First-principles data

Task: estimate the HSE06 result for the (001) surface of AlN [Fm-3m] (12.2 Å film).
Answer: theoretical bandgap 4.32 eV
Measurements on bulk AlN (wurtzite, P63mc) find a band gap of 6.2 eV (298 K).

Q: What does HSE06@PBE give for BiSbTe3 [P2/m]?
A: The theoretical bandgap is 0.46 eV.

Q: What does HSE03 give for ordered GaSe0.25S0.75 [Cm]?
A: The theoretical bandgap is 2.13 eV.

Q: What does HSE06@PBE give for ZrSSe [P3m1]?
A: The theoretical bandgap is 1.28 eV.
When ZrSSe (alloy, P-3m1) is measured, the band gap is 1.32 eV (optical absorption).

Task: estimate the PBE result for ilmenite-type NaNbO3 [R-3].
Answer: theoretical bandgap 4.07 eV
In the lab, NaNbO3 (orthorhombic perovskite, Pbcm) shows a band gap of 3.45 eV.

Q: What does RPBE give for the (100) face of ordered SnS0.5Se0.5 [Pmn21] (film 4.1 angstroms in thickness)?
A: The theoretical bandgap is 0.93 eV.

Task: estimate the PBE result for K2NaLiTa4O12 [Amm2].
Answer: theoretical bandgap 2.21 eV

Q: What does r²SCAN give for the (0001) face of hexagonal Na3Sb (film 9.5 angstroms in thickness)?
A: The theoretical bandgap is 1.07 eV.
Experimentally, Na3Sb (hexagonal, Na3As type, P63/mmc) has a band gap of 1.1 eV (n-type).

Task: estimate the PBE+D3(BJ) result for a 2D form of AlScO3 [P3m1] (number of layers: 2).
Answer: theoretical bandgap 0.00 eV

Q: What does PBEsol give for the (010) face of HfSnO4 [P21/m] (film 6.9 angstroms in thickness)?
A: The theoretical bandgap is 2.78 eV.

Task: estimate the rSCAN result for RhCo [P-6m2].
Answer: theoretical bandgap 0.00 eV

Q: What does vdW-DF-C09 give for a slab model of the (001) surface of Ni2Cu3 (approximately 12 Å thick, {110} in cubic notation, with rhodium replacing the outermost copper)?
A: The theoretical bandgap is 0.00 eV.